compound & symmetry & system & functional & result & experiment \\
\hline
B2 IrAl & Pm$\bar{3}$m & - & PBEsol & unit-cell edge length a 2.990 Å; mass density 13.62 g/cc; average nearest-neighbor distance 2.589 Å & a = 2.988 Å (B2, Ir-rich, nominal 49 at.% Al, ingot alloy, XRD), density = 13.709 g/cm³ (X-ray) \\
alpha-SnS & Pnma & +0.5% uniaxial strain along [001] & rev-vdW-DF2 & unit-cell edge length a 11.33 Å; b lattice parameter 4.018 Å; c-axis length 4.338 Å; mass density 5.069 g/cc; average nearest-neighbor distance 2.650 Å; d$_{min}$(S–first shell) 2.650 Å & SnS (orthorhombic, Pnma): a = 4.329 Å (a, setting, XRD, on the paper's own axes); unstrained SnS (herzenbergite, Pnma): density = 5.22 g/cm³ \\